Computed values

Ca$_{2}$Pd$_{3}$Ga (R$\bar{3}$m) / LDA / cell volume per atom: 17.7 Å3/atom
alpha-CF4 (C2/c), at 0.5 GPa / HSE06+D3 (remark: doubtful: two programs disagree under rVV10) / cell volume per atom: 12.6 Å3/atom; vs lab value: CF4 (C2/c) at ambient pressure: volume 13.32 Å³/atom (diffraction)
BaMgIn$_{3}$ (I$\bar{4}$m2) / r2SCAN / cell volume per atom: 29.5 Å3/atom
K$_{2}$CoF$_{6}$ (Fm$\bar{3}$m) / CHGNet 0.3.0 (machine-learned potential) / cell volume per atom: 15.9 Å3/atom